{"formula": "orthorhombic Ag2ScF5", "sg": "#71", "case": "at the lattice parameters of Ag2AlF5", "xc": "r2SCAN", "average nearest-neighbor distance ⟨dNN⟩ [angstrom]": 2.040, "average distance from the Sc site to its 6 nearest neighbors [angstrom]": 1.944}
{"formula": "La2O3", "sg": "R-3c", "xc": "PET-OMAD-S (machine-learned potential)", "lowest q = 0 optical phonon frequency ν_opt (minus sign if imaginary) [cm^-1]": 99.29}
{"formula": "cubic Ir2CuTa", "sg": "#225", "xc": "PET-OMat-S (machine-learned potential)", "formation enthalpy [eV atom⁻¹]": -0.39}
{"formula": "orthorhombic Sc2GeO5", "sg": "#36", "xc": "r2SCAN+rVV10", "electron effective mass m* [m_e]": 0.66}
{"formula": "monoclinic PtCo4Pd", "sg": "#10", "xc": "r2SCAN+rVV10", "total magnetic moment per atom [Bohr magnetons per atom]": 1.35}
{"formula": "trigonal KScS2", "sg": "#164", "xc": "PBEsol", "volume [Å^3/atom]": 22.6, "experimental value": "KScS2 (R-3m): volume = 22.76 Å³/atom (292 K, diffraction)"}
{"formula": "hexagonal LaNiSb", "sg": "#194", "xc": "optB88-vdW", "formation enthalpy [eV atom⁻¹]": -0.90}
{"formula": "tetragonal Co2VSi3", "sg": "#115", "xc": "PBEsol", "lowest q = 0 optical phonon frequency ν_opt (minus sign if imaginary) [cm^-1]": 215.6}